Simulation summary

Heusler Pd2HfGa was studied in HSE, where its heat of formation equals -0.86 eV per atom.

RuGa2 (Fddd, orthorhombic) was studied in optB88-vdW, where its heat of formation equals -0.33 eV per atom. Experimentally, RuGa2 (Fddd) has a formation enthalpy of -123 kJ/mol, or -0.425 eV per atom (give or take 0.017, by direct synthesis calorimetry).